Benchmark for Ca4As3 (Pbam)

Volume. In the lab it is 25.64 Å³/atom (150 K, diffraction). Calculations give 25.49 Å³/atom with r²SCAN+rVV10.